DFT results

Experiment gives BN (phase not stated) a band gap of 6.4 eV (300 K, indirect). GW (G0W0 from PBE) predicts that rock-salt boron nitride has a calculated band gap of 1.64 eV. PBE0@PBE gives MgH<sub>2</sub>MoO<sub>5</sub> (No. 2) (+2% strain along [001], no Poisson relaxation) a calculated band gap of 6.57 eV. TPSS predicts that ordered Zr<sub>0.5</sub>Ti<sub>0.5</sub>Si<sub>0.5</sub>Ge<sub>0.5</sub> (No. 47) has a calculated band gap of 0.00 eV. PBEsol predicts that VAg<sub>3</sub> (No. 221) (-0.5% uniaxial strain parallel to [111]) has a calculated band gap of 0.00 eV. optB86b-vdW gives HfZr<sub>4</sub>NbN<sub>6</sub> (No. 8) a calculated band gap of 0.00 eV. PBEsol predicts that Fe<sub>7</sub>Pt (No. 65) has a calculated band gap of 0.00 eV. Experiment gives InTe (P63/mmc) a band gap of 1.8 eV (film, 2 layers, scanning tunnelling spectroscopy). vdW-DF-cx gives indium(II) telluride (No. 194) a calculated band gap of 0.24 eV. HSE06@PBE gives ordered Mg<sub>0.25</sub>Cd<sub>0.125</sub>Zn<sub>0.625</sub>O (No. 8) (+1% biaxial strain parallel to (001)) a calculated band gap of 2.49 eV.